BaSrPd4Sb4 (space group C2/m) was studied in PET-OMAD-S (machine-learned potential), where its bulk elastic modulus equals 72 GPa.
B1 yttrium(III) phosphide was studied in DFT-LDA, where its mean density of states in a window of roughly ±0.2 eV centred on E_F equals 0.120 states/eV per atom.
Within SevenNet-l3i5 (machine-learned potential), PbSn₂Se₃ (space group P3̄m1, no. 164) (under uniaxial strain of -4.5% in the [0001] direction) is found to have an E(ε) − E(0) of 5.917 meV per atom and a uniaxial tensile stress (negative in compression) of -1.413 GPa.
ordered HgTe₀.₂₅Se₀.₇₅ (space group P4̄3m, no. 215) was studied in DFT (PBEsol), where its volume per atom equals 30.4 Å³/atom.
Mg3Zn3P4 (space group P-43m) was studied in PET-OMat-S (machine-learned potential), where its E_f equals -0.28 eV atom⁻¹.
Within r2SCAN meta-GGA, CaMnO3 (space group R-3) (remark: doubtful: it includes the strain energy of another functional's geometry) is found to have an E_f of -2.58 eV atom⁻¹. In experiments on CaMnO3 (Pnma), the formation enthalpy is -1238 kJ/mol, or -2.566 eV/atom (powder).
Within r2SCAN meta-GGA, In₃NAsSb (space group P3m1, no. 156) (-0.8% biaxial strain parallel to (0001)) is found to have a volume per atom of 25.5 Å³/atom.
Within PBE+D3(BJ), NbWMo2Se8 (space group Pmm2) (-1.5% biaxial strain in the (010) plane) is found to have a cell length a of 3.264 Å, a lattice parameter b of 12.66 Å, a c of 5.658 Å, a ρ of 7.816 g cm⁻³, a mean nearest-neighbour (NN) spacing of 2.529 Å and a minimum distance from W to its nearest neighbors of 2.525 Å.
skutterudite iridium triantimonide (under uniaxial strain of -0.8% in the [111] direction) was studied in r2SCAN meta-GGA (remark: without LO-TO splitting), where its maximum zone-center phonon frequency (no LO-TO splitting) equals 212 1/cm.
NbMoO₅ (space group I4mm, no. 107) was studied in DFT (PBEsol), where its volume per atom equals 18.0 Å³/atom.
Cu2TlSe2 (space group I4/mmm) (+3% uniaxial strain along [100], other dimensions held) was studied in r2SCAN meta-GGA, where its mean density of states in a window of roughly ±0.2 eV centred on E_F equals 0.504 states/eV per atom, its E(ε) − E(0) equals 4.438 meV per atom and its uniaxial tensile stress (negative in compression) equals 2.217 GPa.
FeCo₆Pt₇ (space group P4/mmm, no. 123) (-0.5% biaxial strain parallel to (001)) was studied in DFT (PBE), where its strain perpendicular to the (001) plane equals 0.544 %.
RbAu₃S₂ (space group C2/m, no. 12) (under uniaxial strain of -2.25% in the [010] direction) was studied in DFT (PBE), where its electron effective mass m* equals 0.39 m_0.
Hf₃S₃Te₂Se (space group P31m, no. 157) (under uniaxial strain of +1% in the [112̄0] direction) was studied in PBE+D3(BJ), where its computed electronic band gap equals 0.00 eV.
Within HSE06@PBE, Ga₃AlAs₃Sb (space group Cm, no. 8) (applied [010]–[100] shear of +5.4%) is found to have a computed min. direct gap of 0.979 eV.
Within PET-OMat-S (machine-learned potential), InBAsSb (space group R3m) is found to have a volume per atom of 22.1 Å³/atom.
Within r²SCAN+D3(BJ), ordered SnS₁.₄Se₀.₆ (space group P3m1, no. 156) (P3m1 chemical order, 10% hetero-pairs) is found to have a volume per atom of 23.9 Å³/atom.
Hf₂Nb (space group P3̄m1, no. 164) (under an applied pressure of 1 GPa) was studied in SCAN, where its mean density of states in a window of roughly ±0.2 eV centred on E_F equals 0.862 states/eV per atom.
Within GFN1-xTB (tight binding), ordered Ge₀.₁₂₅Si₀.₈₇₅C (space group R3m, no. 160) is found to have a volume per atom of 11.4 Å³/atom.
BaFe₂HfO₆ (space group R32, no. 155) was studied in DFT (PBEsol), where its mean density of states in a window of roughly ±0.2 eV centred on E_F equals 0.442 states/eV per atom, its DOS spin polarization near E_F equals -63.79 % and its maximum spin magnetic moment on a single atom equals 2.647 Bohr magnetons.
Within LAK, CuAu-ordered InGaSb2 (space group P-4m2) is found to have an E_f of -0.29 eV atom⁻¹.
A sheet of Sb2Se2Te was studied in HSE06 hybrid DFT, where its computed min. direct gap equals 1.397 eV.
Within PBE+SOC, AlB₅P₆ (space group Cm, no. 8) (remark: doubtful: the gap is so narrow that the bands may be inverted) is found to have an electron effective mass m* of 0.34 m_0.
Lu₄Ti₃O₁₂ (space group R3̄, no. 148) was studied in SevenNet-l3i5 (machine-learned potential) (remark: without LO-TO splitting), where its maximum zone-center phonon frequency (no LO-TO splitting) equals 743 1/cm.